WO3 (space group Pm-3m), +2% uniaxial strain along [001] by rev-vdW-DF2 → lowest zone-centre optic mode frequency (negative when imaginary) -361.2 1/cm
ScInN₂ (space group Cm) by PBE → Sc-site bond length averaged over the 4 nearest neighbours 2.117 angstrom
Zn2Ge2AsP3 (space group C2) by PBE → V/N 21 A^3/atom
In₆WO₁₂ (space group R3̄) by mBJ → computed E_g 4.0 eV
Hf₃WSi₂ (space group C2), using the Ta₃WSi₂ cell parameters by LDA → density of states within about 0.4 eV of the Fermi energy 0.509 states/eV per atom
ZrTaCoSi2 (space group I-4m2) by PET-OMat-S (machine-learned potential) → lowest zone-centre optic mode frequency (negative when imaginary) 95.59 1/cm
hexabromodisilane (space group C2/m), [100]–[010] shear strain: +2.25% by r2SCAN → computed minimum direct energy gap 4.582 eV
InGaAl₄P₆ (space group C222), +1.5% strain along the [010] axis, no transverse cell relaxation by GFN1-xTB (tight binding) → strain energy 1.556 meV/atom, axial stress under uniaxial loading (tensile positive) 1.465 GPa
HfTiN₂ (space group C2/m), +4.5% biaxial strain parallel to (100), zero out-of-plane strain by MACE-MPA-0 (machine-learned potential) → strain energy 73.63 meV/atom, avg. in-plane stress (+ = tension) 22.59 GPa
AsTaO₄ (space group Cmmm) by GW (G0W0@PBE) → computed minimum direct energy gap 2.157 eV
CaCoNiAs2 (space group I-4m2) by PBEsol → unit-cell edge length a 3.987 angstrom, unit-cell edge length c 10.02 angstrom, theoretical density 6.411 g/cc, mean nearest-neighbor separation 2.478 angstrom
Sr₂TiNbO₆ (space group I4/m), (001) plane strained biaxially by +1% by PBE → computed E_g 0.0 eV
AgCu₃Co₂Sn₂ (space group Amm2) by PBEsol (remark: doubtful: it includes the strain energy of another functional's geometry) → formation energy 0.1 eV per atom
β-molybdenum ditelluride by WC → density of states within about 0.4 eV of the Fermi energy 0.365 states/eV per atom
half-Heusler TiFeSb by PBEsol → V/N 17 A^3/atom
LaAg₂In (space group Fm3̄m), (110) plane strained biaxially by -1.5% by PET-MAD-S 1.6 (machine-learned potential) → V/N 23 A^3/atom; vs expt.: unstrained LaAg2In (Fm-3m): volume = 22.90 Å³/atom (diffraction)
Sr3InNiO6 (space group R-3c) by PBE+U → unit-cell edge length a 9.749 angstrom, unit-cell edge length c 11.28 angstrom
Al₄AsSb₃ (space group Amm2) by PET-MAD-S 1.6 (machine-learned potential) → Debye temperature from elastic constants 291.4 K
Pb₃Nb₂SnO₉ (space group Cm) by r2SCAN → theoretical density 7.794 g/cc, mean nearest-neighbor separation 2.054 angstrom, unit-cell edge length a 10.58 angstrom, length of lattice vector b 5.677 angstrom, unit-cell edge length c 7.711 angstrom, conventional unit cell angle β 100.2 degrees
germanium telluride, two-dimensional crystal by PBE → lowest zone-centre optic mode frequency (negative when imaginary) 11.43 1/cm
rutile vanadium dioxide by r2SCAN → net spin moment 0.3 μ_B/atom
Cu3Au-type PdAu₃ by PBEsol → theoretical density 17.75 g/cc, mean nearest-neighbor separation 2.846 angstrom, unit-cell edge length a 4.026 angstrom, Pd-site bond length averaged over the 12 nearest neighbours 2.846 angstrom
nickeline (nickel arsenide), (0001) plane strained biaxially by -2% by PBEsol → strain along the (0001) plane normal 2.054 %
ZrPtSe₄ (space group P2/m), uniaxial strain ε = +3% along [100] by PBE+D3(BJ) → strain energy 2.171 meV/atom, axial stress under uniaxial loading (tensile positive) 1.035 GPa